Calculations on tetragonal thallous fluoride [P4/nmm] with r2SCAN+rVV10 yield an atomic volume of 20.4 Å³ per atom. Experiment gives TlF (P4/nmm) a volume of 21.91 Å³/atom (diffraction).